DFT results

When Ta6B4C5 in C2/m, No. 12 is calculated with r²SCAN, the mass density is 12.96 g/cm^3, the energy above the convex hull of competing phases is 108 meV per atom, the E_coh is 7.94 eV/atom and the total density of states (TDOS) at E_F is 0.24 per eV per atom. When CuRhY2As2 in Pmmn, No. 59 is calculated with r²SCAN, the bulk modulus is 109 GPa. We ran r2SCAN+rVV10 on Sn8Fe2MnNb in P422, No. 89 and found that its shear modulus is 47 GPa and its Young's modulus is 119 GPa. When Pt3Hf in R-3m, No. 166 is calculated with r²SCAN, the calculated E_g is 0.00 eV. We ran r2SCAN+D4 on the (0001) surface plane of La3C12As2 in P-3m1, No. 164 and found that its surface formation energy is 0.19 J/m2. When Sn2Ga14In13P27 in Pm, No. 6 is calculated with r2SCANh, the calculated energy gap including spin-orbit interaction is 1.13 eV, the mass density is 4.55 g/cm^3 and the energy above the convex hull of competing phases is 64 meV per atom. When BaNi8Al10 in P4/mmm is calculated with r²SCAN, the formation enthalpy is -0.53 eV/atom. When CsLa4Zn2GeAsO5 in P21/m is calculated with r²SCAN, the formation enthalpy is -2.42 eV/atom. We ran r2SCAN+rVV10 on H4Si2C2OF2 in Imm2, No. 44 and found that its mass density is 1.95 g/cm^3, its energy above the convex hull of competing phases is 18 meV per atom and its E_coh is 4.90 eV/atom. When Mo2ZrC3 in P63/mmc, No. 194 is calculated with r²SCAN, the volume is 11.1 Å^3/atom. When VSeS in F-43m, No. 216 is calculated with r²SCAN, the formation enthalpy is -0.91 eV/atom. We ran an estimate of Ce³⁺'s light (r2SCAN+U ΔSCF and a learned potential's force constants, scaled to measurement) on NbZrSr2Rb4O7N in Pc, No. 7 and found that its estimated Ce³⁺ 5d–4f photoluminescence (PL) energy is 1.81 eV. We ran r2SCAN+U on Pt3NiMgO8 in R-3m, No. 166 and found that its mass density is 8.37 g/cm^3 and its energy above the convex hull of competing phases is 34 meV per atom. When Ru4CdPb3O14 in C2, No. 5 is calculated with r²SCAN, the magnetic moment per atom is 0.00 μB/atom. When Ba5BeB2N6 in P4/mmm is calculated with HSE06 with spin-orbit coupling, the calculated E_g is 2.67 eV. When Cs2LaTh5O11N in P-3m1 is calculated with HSE06, the volume is 17.4 Å^3/atom. When Ba2SrTi2O7 in I4/mmm is calculated with r2SCAN+rVV10, the volume is 13.7 Å^3/atom. When GdH9C6O9 in P21, No. 4 is calculated with r²SCAN, the volume is 9.8 Å^3/atom. In the lab, it shows a volume of 9.77 Å³/atom (150 K, diffraction). When the (1 1 1) surface plane of cesium tin iodide in P4/mbm, No. 127 is calculated with r2SCAN+rVV10, the surface formation energy is 0.20 J/m2. We ran r²SCAN on MoZr6GdO16 in C2, No. 5 and found that its formation enthalpy is -3.49 eV/atom. When Ca7Mn16BeAs16 in Pm is calculated with r²SCAN, the volume is 21.0 Å^3/atom. When Ni2Se3 in Pbcn is calculated with r2SCAN+rVV10, the bulk modulus is 102 GPa. When MgWO4·H2O in P-1, No. 2 is calculated with r²SCAN, the electron polaron level below the CBM is 2.62 eV, the E_ST (electron) is 1.25 eV and the depth of the self-trapped electron level on W is 2.62 eV. We ran B3LYP on AlCuTeS in Cc, No. 9 and found that its magnetic moment per atom is 0.00 μB/atom. We ran r2SCAN with independent particles and HSE06's gap, at long wavelengths on Zn4TiGe2SiN8 in P2 (gap: HSE06, wavelength: 589, thickness: 500) and found that its static refractive index in the independent-particle approximation is 2.32 and its independent-particle birefringence Δn in the long-wavelength limit is 0.029. We ran r²SCAN on the (0 1 2) surface plane of Pt3IrGe4 in P21/m, No. 11 and found that its E_vac − E_F is 4.90 eV. When the (1 1 0) surface plane of Ir3Si4 in Pnma, No. 62 is calculated with r²SCAN, the E_vac − E_F is 4.89 eV. We ran r2SCAN+rVV10 on rock-salt sodium fluoride and found that its shear modulus is 37 GPa and its Young's modulus is 91 GPa. In the lab, it shows a shear modulus of 31.4 GPa (298 K, ultrasonic pulse superposition) and a Young's modulus of 76 GPa. We ran r²SCAN on the (0001) surface plane of lead dioxide in R-3m, No. 166 and found that its ionization energy is 8.06 eV. When Ti2Sr2Sb2OF2 in I4/mmm, No. 139 is calculated with r²SCAN, the bulk modulus is 72 GPa. We ran r²SCAN on the (120) surface of LaMgZnTaO6 in P42/n and found that its surface formation energy is 1.47 J/m2. We ran r²SCAN on GaBa3N3 in P63/m, No. 176 and found that its volume is 22.9 Å^3/atom.